{"formula": "GeBi2Te4", "case": "sheet, +1% biaxial strain in its plane", "xc": "HSEsol", "calculated minimum direct energy gap [eV]": 0.871}
{"formula": "ordered Ta0.125Nb0.875C", "sg": "P2/m", "case": "(001)-plane biaxial strain: -1%", "xc": "GGA-PBEsol", "maximum first-shell bond length around niobium [Å]": 2.222, "strain perpendicular to the (001) plane [%]": 0.721}
{"formula": "Ga2AlBSb4", "sg": "Pm", "xc": "GGA-PBE", "ΔH_f [eV per atom]": 0.1}
{"formula": "ordered Mg0.5Zn0.5O", "sg": "Pmc21", "xc": "PET-MAD-S 1.6 (machine-learned potential)", "remark": "without LO-TO splitting", "maximum zone-center phonon frequency (no LO-TO splitting) [cm-1]": 559}
{"formula": "InO4ScZn", "sg": "R3m", "case": "(0001)-plane biaxial strain: +1%", "xc": "DFT-LDA", "remark": "doubtful", "hole effective mass m_h* harmonically averaged over directions [m₀]": 2.139}
{"formula": "KInP2S7", "sg": "C2", "case": "+1.5% biaxial strain in the (010) plane", "xc": "MACE-MPA-0 (machine-learned potential)", "average volume per atom [Å^3/atom]": 27, "experiment": "unstrained KInP2S7 (C2): volume = 24.74 Å³/atom (diffraction)"}
{"formula": "rock-salt vanadium carbide", "sg": "Fm-3m", "xc": "PET-OMat-S (machine-learned potential)", "remark": "without LO-TO splitting", "maximum zone-center phonon frequency (no LO-TO splitting) [cm-1]": 562}
{"formula": "MoReS3Se", "case": "two-dimensional (2D) nanosheet, -0.5% equibiaxial in-plane strain", "xc": "GGA-PBEsol", "average DOS within approximately ±0.2 eV of the Fermi level [states/eV per atom]": 0.531, "E_strained − E_unstrained [meV/atom]": 0.549, "mean in-plane 2D stress (positive = tensile) [N/m]": -0.644}